DFT results

HISS predicts that CaAu2Si2 [I4/mmm] (on the lattice of CaAu2Ge2) has a density of states within about 0.2 eV of the Fermi level of 0.246 states/eV per atom. DFT-PBEsol gives Rh₅Ni [P4/mmm, tetragonal] (+2% uniaxial strain along [001]) a density of states within about 0.2 eV of the Fermi level of 1.493 states/eV per atom, an energy relative to the unstrained cell of 4.518 meV/atom and a uniaxial stress, positive in tension of 5.280 GPa. LDA (VWN) predicts that YZn₂Si₂ [C2/m, monoclinic] has a density of states within about 0.2 eV of the Fermi level of 0.331 states/eV per atom. DFT-PBEsol predicts that Zr₃Au [P4/mmm, tetragonal] has a density of states within about 0.2 eV of the Fermi level of 0.743 states/eV per atom, a mean Fermi velocity of 3.082 10⁵ m/s, a shear modulus (Hill average) of 46.77 GPa, a Young's modulus (Hill average) of 124.2 GPa, an elastic constant C11 of 188.7 GPa and an elastic constant C12 of 65.15 GPa. DFT-r2SCAN predicts that TaNiAs [P6₃/mmc, hexagonal] has a density of states within about 0.2 eV of the Fermi level of 0.406 states/eV per atom, a shear modulus (Hill average) of 72.57 GPa, a Young's modulus (Hill average) of 194.9 GPa, an elastic constant C11 of 334.7 GPa, an elastic constant C12 of 211.7 GPa and an elastic constant C13 of 144.8 GPa. DFT (LDA) predicts that LuCoC2 [Amm2] has a density of states within about 0.2 eV of the Fermi level of 0.396 states/eV per atom. BLYP predicts that CdZrZnSn [Pmmm, orthorhombic] has a density of states within about 0.2 eV of the Fermi level of 0.376 states/eV per atom and a mean Fermi velocity of 6.342 10⁵ m/s. DFT-r2SCAN gives Cd₄SSe₂Te [R3m, rhombohedral] a density of states within about 0.2 eV of the Fermi level of 0.134 states/eV per atom. r2SCAN+SOC predicts that IrPd₃Zn₄ [P4/mmm, tetragonal] has a density of states within about 0.2 eV of the Fermi level of 0.253 states/eV per atom. DFT-r2SCAN predicts that Pd₄Mo [R3̄m, rhombohedral] (on the lattice of Ta4Mo) has a density of states within about 0.2 eV of the Fermi level of 0.859 states/eV per atom, a Drude plasma energy (mean over directions) of 2.948 eV, a Drude plasma energy (in the basal plane) of 3.124 eV, a Drude plasma energy (along c) of 2.561 eV, a resistivity times mean free path, ρλ (mean over directions) of 18.20 10⁻¹⁶ Ω m² and a resistivity times mean free path, ρλ (in the basal plane) of 16.11 10⁻¹⁶ Ω m². LDA+SOC predicts that Ti2IrAg [P4/mmm] has a density of states within about 0.2 eV of the Fermi level of 1.064 states/eV per atom and a mean Fermi velocity of 2.737 10⁵ m/s. DFT-PBEsol predicts that FePtPdNi₅ [P4/mmm, tetragonal] has a density of states within about 0.2 eV of the Fermi level of 1.157 states/eV per atom, a spin polarisation near the Fermi level of -56.63 %, a shear modulus (Hill average) of 97.51 GPa, a Young's modulus (Hill average) of 256.0 GPa, an elastic constant C11 of 326.0 GPa and an elastic constant C12 of 180.7 GPa. vdW-DF-C09 gives Ge₂TiNbO₆ [R3, rhombohedral] a density of states within about 0.2 eV of the Fermi level of 0.459 states/eV per atom. DFT-HSE06 gives Ti₄CN₃ [Cmmm, orthorhombic] a density of states within about 0.2 eV of the Fermi level of 0.267 states/eV per atom. vdW-DF3-opt2 gives HfBe2 [P6/mmm] a density of states within about 0.2 eV of the Fermi level of 0.551 states/eV per atom and a mean Fermi velocity of 4.809 10⁵ m/s. DFT-PBEsol predicts that NiMgZn5 [P4/mmm] (on the lattice of NiAgZn5) has a density of states within about 0.2 eV of the Fermi level of 0.359 states/eV per atom. r2SCAN+SOC gives Sc4PAsBi2 [P2/m] (+1.8% shear strain between [010] and [001]) a density of states within about 0.2 eV of the Fermi level of 0.250 states/eV per atom, an energy relative to the unstrained cell of 1.126 meV/atom and a shear stress of 0.866 GPa. DFT-PBEsol predicts that LiPd2Sn [Fm-3m] (on the lattice of ZrPd2Sn) has a density of states within about 0.2 eV of the Fermi level of 0.455 states/eV per atom and a mean Fermi velocity of 7.856 10⁵ m/s. HSEsol predicts that TaMo₅ [Cmmm, orthorhombic] has a density of states within about 0.2 eV of the Fermi level of 0.412 states/eV per atom. MS-B86bl predicts that MgLaAg2 [R-3m] has a density of states within about 0.2 eV of the Fermi level of 0.774 states/eV per atom and a mean Fermi velocity of 4.660 10⁵ m/s. SCAN predicts that RhCo₃Al₄ [P4/mmm, tetragonal] has a density of states within about 0.2 eV of the Fermi level of 0.454 states/eV per atom. optB86b-vdW predicts that Co₂Pt₂NiAl [P4mm, tetragonal] has a density of states within about 0.2 eV of the Fermi level of 1.010 states/eV per atom, a spin polarisation near the Fermi level of -46.79 % and a largest spin moment on one atom of 1.844 μB. vdW-DF predicts that BaSrPdGa [R3m, rhombohedral] (at 2 GPa) has a density of states within about 0.2 eV of the Fermi level of 0.953 states/eV per atom and a mean Fermi velocity of 3.223 10⁵ m/s. BEEF-vdW gives TiMoReS6 [Cm] a density of states within about 0.2 eV of the Fermi level of 0.205 states/eV per atom. PBEsol+SOC predicts that FeAgNi [I4mm, tetragonal] (on the lattice of FeRhNi) has a density of states within about 0.2 eV of the Fermi level of 0.890 states/eV per atom, a largest spin moment on one atom of 2.549 μB and a largest orbital moment on one atom, in size of 0.063 μB. DFT-PBEsol gives VGaCo₂ [P4/mmm, tetragonal] a density of states within about 0.2 eV of the Fermi level of 0.898 states/eV per atom, a mean Fermi velocity of 1.906 10⁵ m/s, a spin polarisation near the Fermi level of 65.06 %, a shear modulus (Hill average) of 81.47 GPa, a Young's modulus (Hill average) of 217.2 GPa and an elastic constant C11 of 351.2 GPa. DFT-r2SCAN predicts that osbornite (TiN) has a density of states within about 0.2 eV of the Fermi level of 0.408 states/eV per atom and a mean Fermi velocity of 7.259 10⁵ m/s. DFT (LDA) predicts that CuZr₂ [C2/m, monoclinic] (at 7.5 GPa) has a density of states within about 0.2 eV of the Fermi level of 0.964 states/eV per atom. DFT-r2SCAN gives CoTe [P6₃/mmc, hexagonal] a density of states within about 0.2 eV of the Fermi level of 0.739 states/eV per atom and a mean Fermi velocity of 3.579 10⁵ m/s. revTPSS predicts that L10 CoPt [P4/mmm, tetragonal] (+2% uniaxial strain along [001]) has a density of states within about 0.2 eV of the Fermi level of 0.893 states/eV per atom, a mean Fermi velocity of 4.371 10⁵ m/s, a spin polarisation near the Fermi level of -58.10 %, a largest spin moment on one atom of 1.929 μB, an energy relative to the unstrained cell of 3.698 meV/atom and a uniaxial stress, positive in tension of 4.683 GPa. In the lab, CoPt (P4/mmm) shows an ordered moment of 1.7 μB (for Co, on a powder). AM05 predicts that Zr₃Nb₃SiAs₂ [P6̄2m, hexagonal] has a density of states within about 0.2 eV of the Fermi level of 1.230 states/eV per atom. DFT-r2SCAN predicts that Ti6Al2As [P-62m] (on the lattice of Ti6Ga2As) has a density of states within about 0.2 eV of the Fermi level of 0.804 states/eV per atom.